DFT results

We ran Boltzmann equation in the hybrid HSE06 on EuB2S4 [P2_1/c] (temperature: 300) and found that its mean relative phonon linewidth at 300 K (BTE, HSE06) is 1.70 % and its coherence (tunnelling) conductivity normalised to total κ_L at 300 K (HSE06 + BTE) is 12.00 %.

We ran G0W0 from r2SCAN on Tc2Si [I4/mmm] and found that its hot-electron lifetime at 2 eV (G0W0) is 7.8 fs, its G0W0 electron inelastic mean free path at 2 eV is 3.5 nm, its G0W0 electron inelastic mean free path at 5 eV is 1.7 nm, its quasihole lifetime at 2 eV from one-shot GW is 10.6 fs and its inelastic scattering length of holes at 2 eV in the G0W0 approximation is 2.8 nm.

We ran r2SCANh on Sc2TeO6 [P321] and found that its low-frequency dielectric constant is 13.7.

When orthorhombic PdS2 [Pbca] is calculated with DFT (r2SCAN), the r2SCAN λ_ep at a hole doping of 0.05 h⁺/atom is 0.125, the logarithmic average frequency of the Eliashberg function α²F(ω) from r2SCAN with 0.05 doped holes per atom is 7.9 meV, the T_c (anisotropic, r2SCAN, 0.05 holes/atom) is 0.0 K and the SC transition temperature (r2SCAN, hole-doped, 0.05 h⁺/atom) is 0.0 K.

When chromium(III) tetraphosphate [P2_1/c] is calculated with r2SCAN+U, the heat of formation is -2.44 eV atom⁻¹.

When SiSeS [P2_1/c] is calculated with B3LYP, the heat of formation is -0.62 eV atom⁻¹.

We ran r2SCAN+rVV10 on CdAg2GeSeS3 [Cm] and found that its mass density is 5.12 g cm⁻³, its energy above the convex hull of competing phases is 18 meV per atom and its crystal binding energy relative to isolated atoms is 3.35 eV atom⁻¹.

We ran r2SCAN+U on V3Ca2O8 [C2/m] (remark: without scattering by spins) and found that its lattice thermal conductivity along the a axis at 300 K from the Boltzmann transport equation with r2SCAN+U is 5.49 W/mK, its κ_lat,b (300 K, BTE, r²SCAN+U) is 5.52 W/mK, its r²SCAN+U Boltzmann transport lattice thermal conductivity κ_lat along [001] at 300 K is 6.23 W/mK, its largest eigenvalue of κ_lat (r2SCAN+U, phonon BTE, T = 300 K) is 6.37 W/mK and its r2SCAN+U BTE mean phonon thermal conductivity at 300 K neglecting phonon-isotope scattering is 5.80 W/mK.

When α-copper(II) orthovanadate [P-1] is calculated with Meep, on r2SCAN+U with the gap of HSE06, the wire-grid polarizer extinction ratio at 193 nm is 32.3 dB and the wire-grid polarizer transmittance at 193 nm is 28 %.

We ran G0W0 from r2SCAN on Ti2SnO6 [P-31m] and found that its G0W0 Fermi surface complexity factor for electrons is 2, its m_e* (G0W0, lightest direction) is 0.74 m_e, its maximum eigenvalue of the G0W0 electron effective mass tensor is 1.04 m_e, its assured n-type complexity factor calculated with G0W0 is 2 and its assured electron density-of-states effective mass (G0W0) is 1.28 m_e.

When molybdenum ditelluride [R3m] is calculated with HSE06+D3, the heat of formation is -0.33 eV atom⁻¹. Experiment gives MoTe2 (P21/m) a formation enthalpy of -84 kJ/mol, or -0.2902 eV/atom (powder, 298.15 K, quoted from O'Hare and Hope).

When Ga11Se16 [P-4m2] is calculated with DFT (r2SCAN), the polarization contrast in reflectance at 633 nm is 0 points, the mean interband contribution to Im ε between 800 and 2500 nm is 0.7, the spectrally averaged (700–1350 nm) volume-normalised absorption of a small nanosphere in water is 1.07 μm² per μm³ and the spectrally averaged (400–700 nm) volume-normalised absorption of a small nanosphere in water is 3.9 μm² per μm³.